With HSE06, we obtain for Ag10InSn [C2/m] (+1.5% biaxial strain in the (001) plane) a mean atomic volume of 18.6 Å³/atom. Calculations on titanium molybdenum antimonide (Ti<sub>3</sub>Mo<sub>3</sub>Sb<sub>2</sub>) [R32] with PET-OMat-S (machine-learned potential) yield a mean atomic volume of 16.9 Å³/atom. With HSEsol, we obtain for Ga<sub>5</sub>N<sub>2</sub>P<sub>2</sub>As [R3m] a mean atomic volume of 16.6 Å³/atom. Calculations on Ag<sub>2</sub>Ga<sub>2</sub>GeO<sub>6</sub> [C2/m] with HSE06 yield a mean atomic volume of 12.7 Å³/atom. Calculations on Ca<sub>2</sub>GeSiN<sub>4</sub> [I-4] with PBEsol yield a mean atomic volume of 12.4 Å³/atom. Calculations on manganese oxide (MnO) [Cmc2<sub>1</sub>] with HSEsol (remark: doubtful: it relaxed to a cell whose proportions differ from the given one's by over 8%) yield a mean atomic volume of 12.8 Å³/atom. When MnO (Fm-3m) is measured, the volume is 10.97 Å³/atom (diffraction). Calculations on GaAlB<sub>2</sub>P<sub>4</sub> [Amm2] (-3% biaxial strain in the (001) plane) with PBEsol+D3(BJ) yield a mean atomic volume of 14.7 Å³/atom. Calculations on rock-salt NaF (-3% biaxial strain in the (111) plane) with LDA yield a mean atomic volume of 11.1 Å³/atom. Experiment gives unstrained NaF (Fm-3m) a volume of 12.44 Å³/atom (303 K, diffraction).